Computed values

With r²SCAN, we obtain for Cr₄N (Cmmm) a lattice constant a of 5.528 Å, a lattice constant b of 6.840 Å, a lattice constant c of 2.727 Å, a density of 7.152 g/cm³, a mean distance to the nearest neighbour of 1.922 Å and a shortest distance from N to its first shell of neighbours of 1.916 Å.
Calculations on Pb₂Sn₂Se₂STe (Pmmm) with LDA yield a formation energy of -0.42 eV/atom.
With r²SCAN-L, we obtain for TiMo3Si2C6 (P3m1) (-0.75% uniaxial strain along [0001]) a calculated band gap of 0.00 eV.
Calculations on HfIr2Cu (P4/mmm) with r²SCAN yield a density of states within about 0.2 eV of the Fermi level of 0.803 states/eV per atom and a mean Fermi velocity of 3.118 10⁵ m/s.
With PET-OMat-S (machine-learned potential), we obtain for InTaSe₄ (P2/c) (+2% uniaxial strain along [100]) a volume of 25.8 Å³/atom.
With PBEsol, we obtain for Cs3Ag3As2 (R-3m) (on the lattice of Cs3Ag3P2) (remark: without LO-TO splitting) a highest zone-center phonon frequency of 242 cm-1.
Calculations on TaPt₆Sn (P4/mmm) with r²SCAN yield a lattice constant a of 3.993 Å, a lattice constant c of 8.047 Å, a density of 19.03 g/cm³ and a mean distance to the nearest neighbour of 2.776 Å.
Calculations on FePd2Cu (P4/mmm) (+1.5% uniaxial strain along [001]) with HSE06 (remark: doubtful: the cells may be in different spin or electronic states, so their differences needn't come from the stated change) yield a volume of 14.1 Å³/atom.
In experiments on unstrained CdO (Fm-3m), the density is 8.238 g/cm³. With r²SCAN, we obtain for wurtzite CdO (+1% uniaxial strain along [1-100]) a lattice constant c of 5.621 Å, a density of 6.475 g/cm³, a mean distance to the nearest neighbour of 2.199 Å, a shortest distance from Cd to its first shell of neighbours of 2.199 Å, a longest distance from Cd to its first shell of neighbours of 2.234 Å and a mean transverse strain of -0.503 %.
Calculations on TiAuIn (F4̄3m) with PET-OMAD-S+D3(BJ) (machine-learned potential) yield a lowest optical phonon at the zone centre (negative if imaginary) of 181.1 cm⁻¹.
Calculations on CaMg5As4 (P-3m1) (-3% biaxial strain in the (10-10) plane) with HSE12 yield a calculated smallest direct gap of 2.289 eV, an energy relative to the unstrained cell of 13.56 meV/atom and a mean in-plane stress, positive in tension of -3.419 GPa.
When unstrained SrO (Fm-3m) is measured, the highest zone-centre phonon is 224.2 cm⁻¹ (TO mode). With r²SCAN, we obtain for rock salt SrO (Fm3̄m) (+3.6% shear strain between [001] and [110]) (remark: without LO-TO splitting) a highest zone-center phonon frequency of 218 cm-1.
With SevenNet-0 (machine-learned potential), we obtain for ZrCu₂Ga (Fm3̄m) (-2.25% uniaxial strain along [111]) a volume of 15.3 Å³/atom.
In the lab, HgSe (F-43m) shows a band gap of 0.0 eV (zero-gap material). With RS-DDH, we obtain for cinnabar-type HgSe (P3221) a calculated band gap of 1.39 eV.
With Stillinger-Weber (force field), we obtain for CdZn₄Te₄S (I4̄) a lowest optical phonon at the zone centre (negative if imaginary) of 83.84 cm⁻¹.
With r²SCAN+rVV10, we obtain for TiNbVW (F4̄3m) (+1.5% biaxial strain in the (001) plane, other dimensions held) a density of states within about 0.2 eV of the Fermi level of 1.643 states/eV per atom, a mean Fermi velocity of 3.759 10⁵ m/s, an energy relative to the unstrained cell of 9.220 meV/atom and a mean in-plane stress, positive in tension of 6.039 GPa.
Calculations on In₄AlSb₃As₂ (Imm2) with SevenNet-0 (machine-learned potential) yield a lowest optical phonon at the zone centre (negative if imaginary) of 37.03 cm⁻¹.
Calculations on Cu₃Ni₃Sn₂ (Fmmm) (+3% biaxial strain in the (100) plane) with r²SCAN yield a volume of 13.4 Å³/atom.
With Stillinger-Weber (force field), we obtain for Cd₂ZnTe₃ (P3m1) (remark: without LO-TO splitting) a highest zone-center phonon frequency of 263 cm-1.
With LDA, we obtain for YGaO3 (R3c) a longitudinal speed of sound in a polycrystal of 6.693 km/s, a transverse speed of sound in a polycrystal of 3.497 km/s and an elastic Debye temperature of 522.5 K.
With revTPSS, we obtain for MgCdZn₂S₃Se (Cm) (remark: doubtful: it includes the strain energy of another functional's geometry) a formation energy of -0.83 eV/atom.
Calculations on Ag₂In₂STe₃ (C2) (at 1.5 GPa) with SevenNet-l3i5 (machine-learned potential) (remark: without LO-TO splitting) yield a highest zone-center phonon frequency of 261 cm-1.
When unstrained AlN (P63mc) is measured, the refractive index is 2.15 (at 413.3 nm). With G0W0+BSE, we obtain for cubic AlN (F4̄3m) (+1.12% shear strain between [110] and [001]) a refractive index at 589 nm with excitons of 2.233.
Calculations on AgSnGaF6 (P3) with BEEF-vdW yield a volume of 15.9 Å³/atom.